Computed values

wurtzite ZnTe (P6₃mc), (10-10)-plane biaxial strain: -0.75% | HSEsol | calculated band gap 2.17 eV; vs experiment: ZnTe (P63mc): band gap = 2.3 eV (nanostructure, micro-photoluminescence of single nanowires at room temperature)
VMoN (Imma), keeping the TiMoN lattice | HSEsol | calculated band gap 0.00 eV
Cs₂RbKS₂ (P-4m2) | HSE | calculated band gap 2.84 eV
In4NP3 (R3m), +2% biaxial strain in the (0001) plane | HSE | calculated band gap 0.00 eV
CdZnGe₂Bi₄ (I-4), (001)-plane biaxial strain: -4.5% | PBEsol+D3(BJ) | calculated band gap 0.00 eV
Mg2Cd3S2Se3 (R3m) | HSE | calculated band gap 2.04 eV
GaPbIO₆ (P312), +1% (0001) biaxial strain, out-of-plane dimension fixed | GW (G0W0 from HSE06) | calculated band gap 4.35 eV
Ir₃Al₅ (P2/m), keeping the Ag₃Al₅ lattice | HSE | calculated band gap 0.00 eV